Calculated properties

crystal; symmetry; functional; volume per atom [Å^3/atom]; expt.
BP; P6_3/mmc, #194; DFT-LDA; 15.5; BP (F-43m): volume 11.68 Å³/atom (diffraction)
TiSiC2; P63mc; AM05; 11.7; -